{"compound": "GaBiO₃", "space_group": "I4/mcm", "method": "SevenNet-0 (machine-learned potential)", "volume [Å³/atom]": 11.8}
{"compound": "TaAsI", "space_group": "P3m1", "method": "rev-vdW-DF2", "density of states within about 0.2 eV of the Fermi energy [states/eV per atom]": 0.695, "mean magnitude of the group velocity on the Fermi surface [10⁵ m/s]": 4.044}
{"compound": "Ni₂AgLiO₄", "space_group": "P2/m", "method": "WC", "calculated electronic band gap [eV]": 0.00}
{"compound": "GaIn₂Sc₂N₅", "space_group": "Cm", "system": "[100], [010] shear strain component = +4.5%", "method": "r2SCAN meta-GGA", "remark": "doubtful", "hole conductivity effective mass (directional harmonic mean) [m_0]": 0.525}
{"compound": "NbTi2VSi4", "space_group": "Pmmm", "method": "DFT (PBE)", "ΔHf [eV/atom]": -0.41}
{"compound": "AgMo", "space_group": "P4/mmm", "system": "under biaxial strain of +2.4% in the (001) plane", "method": "PET-OMat-S (machine-learned potential)", "strain energy Es [meV per atom]": 15.42, "⟨σ∥⟩ (tension positive) [GPa]": 6.084}
{"compound": "Pd₄SnTe₅Se₅", "space_group": "P3m1", "system": "uniaxial [1-100] strain of -2.25%, laterally clamped", "method": "r2SCAN+rVV10", "average distance from each atom to its closest neighbor [angstrom]": 2.656, "shortest center-to-vertex distance in the Se coordination polyhedron [angstrom]": 2.544, "distance from selenium to the furthest atom in its first coordination sphere [angstrom]": 2.581}
{"compound": "YMgKN₂", "space_group": "P-4m2", "system": "pressure: 3 GPa", "method": "DFT-LDA", "calculated electronic band gap [eV]": 1.33}
{"compound": "α-Ti", "space_group": "P63/mmc", "method": "DFT-LDA", "volume [Å³/atom]": 16.2, "measured": "volume 17.66 Å³/atom (diffraction)"}
{"compound": "ordered MnSe₀.₅Te₀.₅", "space_group": "P-4m2", "method": "LAK", "remark": "not the ground state", "maximum atom-resolved spin moment [Bohr magnetons]": 4.483}
{"compound": "CrNaO₂", "space_group": "C2/m", "system": "under biaxial strain of -3% in the (001) plane", "method": "MACE-MPA-0 (machine-learned potential)", "remark": "doubtful", "strain energy Es [meV per atom]": 20.54, "⟨σ∥⟩ (tension positive) [GPa]": -10.77}
{"compound": "GaAl3O6", "space_group": "Cm", "method": "r2SCAN meta-GGA", "calculated Eg^dir [eV]": 4.474, "measured": "GaAl3O6 (alloy, R-3c): band gap 7.88 eV (film, XPS energy-loss onset)"}
{"compound": "In₂AlScN₄", "space_group": "P2/m", "system": "under biaxial strain of -1% in the (001) plane", "method": "HSE06 hybrid DFT", "calculated electronic band gap [eV]": 1.96}
{"compound": "PbZn₃Te₄", "space_group": "P6₃mc", "method": "HSE06@PBE", "calculated electronic band gap [eV]": 0.81}
{"compound": "CoRh", "space_group": "P-6m2", "system": "under biaxial strain of -1.2% in the (10-10) plane", "method": "SevenNet-l3i5 (machine-learned potential)", "lowest q = 0 optical phonon frequency ν_opt (minus sign if imaginary) [cm^-1]": 146.4}
{"compound": "fcc Ag", "method": "GFN1-xTB (tight binding)", "bulk modulus B [GPa]": 112, "measured": "bulk modulus 103.6 GPa (single crystal, from (C11+2C12)/3, ultrasonic)"}
{"compound": "CoCuCsF₆", "space_group": "Imma", "method": "PBE+U", "ΔHf [eV/atom]": -2.33}
{"compound": "GaAl6P7", "space_group": "R3m", "method": "r2SCAN meta-GGA", "calculated electronic band gap [eV]": 1.83}
{"compound": "h-MgO", "space_group": "P63/mmc", "system": "at 12 GPa", "method": "PBE0@PBE", "calculated electronic band gap [eV]": 6.16, "measured": "MgO (rocksalt, Fm-3m) at ambient pressure: band gap 7.5 eV (approximate value)"}
{"compound": "Cu₄NbTi", "space_group": "F-43m", "method": "MACE-MPA-0 (machine-learned potential)", "volume [Å³/atom]": 13.9}
{"compound": "1T-SnS₂", "system": "[1-100] axis strained uniaxially by -0.5%", "method": "r2SCAN+D3(BJ)", "strain energy Es [meV per atom]": 0.239, "uniaxial stress (tension positive) [GPa]": -0.637}
{"compound": "ordered Mo₀.₅W₀.₅Se₂", "space_group": "P-6m2", "system": "pressure: 1.5 GPa", "method": "rev-vdW-DF2", "volume [Å³/atom]": 19.9}
{"compound": "CuW", "space_group": "P4/mmm", "method": "rev-vdW-DF2", "volume [Å³/atom]": 13.9}
{"compound": "Zn₂MgO₃", "space_group": "Imm2", "system": "under biaxial strain of +3% in the (001) plane", "method": "DFT (PBEsol)", "calculated electronic band gap [eV]": 1.31, "measured": "Zn2MgO3 (alloy, P63mc): band gap 3.99 eV (film, optical transmission)"}
{"compound": "CdNiO₄", "space_group": "Amm2", "method": "DFT-LDA", "density of states within about 0.2 eV of the Fermi energy [states/eV per atom]": 0.510, "maximum atom-resolved spin moment [Bohr magnetons]": 0.001}
{"compound": "HfS2", "space_group": "P63/mmc", "method": "PBE+D3(BJ)", "total energy relative to the octahedrally coordinated 1T polytype [meV per atom]": 217.2}
{"compound": "SrFI", "space_group": "P6₃/mmc", "method": "DFT (PBE)", "effective mass of electrons [m_0]": 0.40}
{"compound": "Mg5ZnSe6", "space_group": "Cmmm", "method": "DFT (PBEsol)", "polycrystalline transverse sound velocity [km/s]": 3.100, "Debye temperature derived from elastic moduli [K]": 377.2}
{"compound": "AgCrO2", "space_group": "R-3m", "system": "on the lattice of NaCrO2", "method": "r2SCAN meta-GGA", "maximum atom-resolved spin moment [Bohr magnetons]": 2.894}
{"compound": "HfSrS₃", "space_group": "P4mm", "method": "HSE06@PBE", "calculated electronic band gap [eV]": 1.63}
{"compound": "Zn3SSeTe", "space_group": "P3m1", "method": "DFT (PBEsol)", "lattice constant a [angstrom]": 4.028, "c-axis lattice parameter [angstrom]": 9.870, "ρ [g/cm3]": 5.206, "average distance from each atom to its closest neighbor [angstrom]": 2.410, "shortest center-to-vertex distance in the Te coordination polyhedron [angstrom]": 2.550, "distance from tellurium to the furthest atom in its first coordination sphere [angstrom]": 2.622}
{"compound": "ordered Ge₀.₂₅Si₀.₇₅O₂", "space_group": "P-4", "system": "+2.4% biaxial strain in (001), no Poisson relaxation", "method": "DFT (PBE)", "remark": "doubtful", "hole conductivity effective mass (directional harmonic mean) [m_0]": 3.907}